Within DD-r2SCANH, calcium silicon nitride [I$\bar{4}$2d] is found to have a computed E$_{gap}$ of 6.20 eV. As measured, CaSiN2 (Pbca) has an optical gap of 4.5 eV (at an unstated temperature, by diffuse reflectance). Na2Y7 [P-3m1] was studied in r2SCAN+rVV10 (remark: the magnetic order is undecided), where its magnetic moment equals 0.30 Bohr magnetons per atom. Within DFT-r2SCAN, Ta$_3$Ga$_2$N$_2$(0001) surface [P$\bar{6}$m2] (slab: large) is found to have a hydrogen adsorption energy calculated with the r²SCAN functional of -0.36 eV. La$_3$RhC$_4$ [C2/m] was studied in r2SCAN+rVV10, where its magnetic moment equals 0.00 Bohr magnetons per atom. Within DFT-r2SCAN, Ti$_{10}$Ge$_5$N$_{18}$ [Cm] is found to have an incompressibility of 180 GPa. Within DFT (LDA), PtSbAs [Pnma] is found to have a computed E$_{gap}$ of 0.00 eV. Within DFT-r2SCAN, TlCoRhO4 [Pnma] is found to have a D$_{calc}$ of 8.15 g cm⁻³, a decomposition energy (negative if stable) of 128 meV atom⁻¹, a cohesive energy of the solid of 4.29 eV atom⁻¹ and an electronic density of states at the Fermi level N(E$_F$) of 0.23 per eV per atom. Within DFT-r2SCAN, Hf$_4$AsN$_4$Te [P$\bar{3}$m1] is found to have a computed E$_{gap}$ of 0.00 eV. InTa$_2$WSe$_6$(0001) surface [P$\bar{6}$] was studied in DFT-r2SCAN, where its surface energy σ equals 0.09 J/m^2. A H interstitial in Ti$_5$TaC$_2$N$_4$ [Cmmm] was studied in DFT-r2SCAN, where its binding energy E$_b$ of one inserted H atom equals -2.00 eV, its ΔV$_{rel}$(H_i) equals 3.1 Å3 and its ΔM$_{tot}$ of the cell on adding one H atom equals 0.00 μ_B. Mg$_2$HfO$_4$ [P4$_1$22] was studied in DFT-HSE06, where its computed lowest direct bandgap equals 6.59 eV. Within DFT-r2SCAN, Fe$_2$Pd$_7$(0 1 0) surface [C2/m] is found to have a surface energy σ of 1.78 J/m^2.